DFT results

compound & symmetry & system & method & remark & computed E$_g$ [eV] & observed \\
\hline
Ni$_2$S$_3$Se$_3$Te & P31m & periodic 1/1 multilayer & DFT-r2SCAN & - & 0.00 & - \\
Cu2Zn2Ge & P-3m1 & - & DFT-HSE06 & - & 0.00 & - \\
AlBeGaTe$_4$ & P1 & periodic 2/2 multilayer & DFT-HSE06 & - & 1.76 & - \\
InSe & Pnnm & - & r2SCANh & - & 1.71 & InSe (R3m): band gap 1.26 eV (300 K, Photoluminescence) \\
Au2In3 & P-3m1 & - & DFT-HSE06 & - & 0.00 & - \\
Rb$_6$Se$_5$Te & P31m & - & WC & - & 0.74 & - \\
Ta2Te2Se3S3 & C2 & 2 + 2 superlattice & DFT-PBEsol & - & 0.00 & - \\
Bi$_2$PPbSbSnZn$_2$ & P1 & periodic 1/1 multilayer & DFT-HSE06 & - & 0.00 & - \\
GeHf$_2$Ru$_2$Si & P$\bar{6}$m2 & periodic 1/1 multilayer & DFT-HSE06 & - & 0.00 & - \\
FeRuV$_2$ & Pmmm & periodic 3/3 multilayer & DFT-PBEsol & - & 0.00 & - \\
BaN2 & C2/c & - & DFT-PBEsol & - & 0.00 & - \\
MnFeNi4GaSi & P4/mmm & 3 + 3 superlattice & DFT-PBEsol & - & 0.00 & - \\
LiSe$_2$Sm & R$\bar{3}$m & - & DFT-HSE06 & doubtful: the run may have ended in a false, metastable or unconverged electronic or spin state & 0.00 & - \\
Ni$_3$Ti$_2$ & Cmcm & - & DFT-HSE06 & - & 0.00 & - \\
Cu3Au-type Cu$_3$Pt & - & - & r2SCAN-L & - & 0.00 & band gap 0 eV (ordered L1_2, metallic, no gap) \\
Ge$_2$O$_8$SnZr & Cmmm & periodic 2/2 multilayer & TASK & - & 3.14 & - \\
In2AsP & P4/mmm & 3 + 3 superlattice & DFT-HSE06 & - & 0.00 & - \\
antiperovskite Ba$_3$OSn & Pm$\bar{3}$m & - & DFT-PBEsol & - & 0.00 & - \\
Cu$_5$Mn$_2$Ni$_5$ & Pmm2 & periodic 1/1 multilayer & r2SCAN+rVV10 & not the ground state & 0.00 & - \\
MnFe2Ge & P4/mmm & - & DFT-r2SCAN & - & 0.00 & - \\
V4InGaC2 & P-3m1 & 2 + 2 superlattice & DFT-PBEsol & - & 0.00 & - \\
AlCoNiSi$_2$ & P2/c & periodic 2/2 multilayer & DFT-HSE06 & - & 0.00 & - \\
Ag$_2$CdGaInZn & Pm & periodic 2/2 multilayer & DFT-PBEsol & - & 0.00 & - \\
HgMgS$_2$ & I$\bar{4}$2d & - & evGW0@r2SCAN & - & 2.66 & - \\
AgBa$_2$CuSb$_2$ & P$\bar{3}$m1 & periodic 2/2 multilayer & DFT-PBEsol & - & 0.00 & - \\
Al$_2$Ga$_2$SSe$_3$Te$_2$ & Pm & periodic 2/2 multilayer & DFT-HSE06 & - & 2.85 & - \\
Bi$_2$HgNa$_2$Sr$_2$Zn & P$\bar{4}$m2 & periodic 1/1 multilayer & DFT-r2SCAN & - & 0.42 & - \\
PbSe$_2$Sn & - & free-standing 2D crystal, 180°-twisted bilayer, Pb-on-Sn stacking & DFT-r2SCAN & - & 0.00 & - \\
Co$_2$GeSi & Pm & periodic 4/4 multilayer & DFT-HSE06 & - & 0.00 & - \\
CCoIr$_2$Mg & P4/mmm & - & DFT-HSE06 & - & 0.00 & - \\
InS$_6$Sc$_3$ & R3 & - & DFT (LDA) & - & 1.30 & - \\
AlFeHfIr & F$\bar{4}$3m & - & DFT-PBEsol & doubtful: the gap is so narrow that the bands may be crossed or inverted & 0.11 & - \\